DFT results

| compound | space group | functional | remark | result | observed |
|---|---|---|---|---|---|
| rhombohedral MnScZr₂S₆ | R3 | r2SCAN meta-GGA | - | local magnetic moment on Mn 4.24 μB; local magnetic moment on Sc -0.06 μB | - |
| tetragonal Ba₂Pb₂Cu₂TaO₈Cl | P4/mmm | HSE06 hybrid DFT | - | computed smallest direct band-gap energy Eg,dir 2.52 eV | - |
| tetragonal BaSr₂BiN | P4/mmm | r²SCAN+rVV10 | - | principal component of the electric field gradient at the nitrogen site -1.82 ×10²¹ V/m²; ηQ(N) 0.00; modulus of the nitrogen nuclear quadrupole coupling e²Qq/h 0.898 MHz; highest ν_NQR(N) 0.673 MHz | - |
| monoclinic Li₄PdPuO₆ | C2 | r²SCAN+U | - | magnitude of the Pu spin magnetic moment with spin-orbit coupling 3.33 μB | - |
| hexagonal GeVS₂ | P6₃/mmc | r2SCAN meta-GGA | - | minimum V–S interatomic distance 2.33 Å; minimum Ge–S interatomic distance 2.63 Å | - |
| YbMo6S8 | R-3 | HSE06 hybrid DFT | - | computed smallest direct band-gap energy Eg,dir 0.08 eV | - |
| monoclinic KGa₂PaBr₈ | P2/m | r²SCAN+rVV10 | - | 3p-projected electron count per K site in the occupied bands 6.0; centroid of the occupied K 3p PDOS (E_VBM = 0) -13.20 eV; 4s-projected electron count per Ga site in the occupied bands 1.9; centroid of the occupied Ga 4s PDOS (E_VBM = 0) -3.13 eV; 4p-projected electron count per Ga site in the occupied bands 1.0; 6d-projected electron count per Pa site in the occupied bands 2.6 | - |
| cubic Cs₂NaSmBr₆ | Fm3̄m | HSE06 hybrid DFT | 4f levels left out | computed smallest direct band-gap energy Eg,dir 5.37 eV | - |
| tetragonal NbP (niobium phosphide) | I4₁md | r2SCAN meta-GGA | - | compression modulus 195 GPa | bulk modulus = 207 GPa (synchrotron XRD in a diamond anvil cell) |
| Y2Co2Zn3 | C2/m | r2SCAN meta-GGA | - | elastic tensor component C11 132 GPa; elastic tensor component C12 50.0 GPa; elastic tensor component C13 69.9 GPa; elastic tensor component C22 154 GPa; elastic tensor component C23 68.4 GPa; elastic tensor component C33 142 GPa | - |
| cubic CuFeCr₄Se₄S₄ | F4̄3m | r²SCAN shifted to the HSE06 gap | - | long-wavelength limit of the optical refractive index n∞ 3.41; high-frequency dielectric constant ε∞ 11.7; index of refraction n for 589 nm light 2.88; absorption threshold for vertical transitions at α = 1 μm⁻¹ 1.54 eV; computed onset–gap separation (E_onset − E_gap) 0.62 eV; absorption threshold for vertical transitions at α = 10 μm⁻¹ 1.64 eV | - |
| Pd2CuZn8 | P-1 | r2SCAN meta-GGA | - | unscreened plasma frequency 7.30 eV; rms electron group velocity at EF 10.6 ×10⁵ m/s; product of electrical resistivity ρ and carrier mean free path λ 10.3 ×10⁻¹⁶ Ω m²; smallest principal plasma frequency 6.73 eV; maximum plasma frequency 7.79 eV; best-axis ρλ 8.94 ×10⁻¹⁶ Ω m² | - |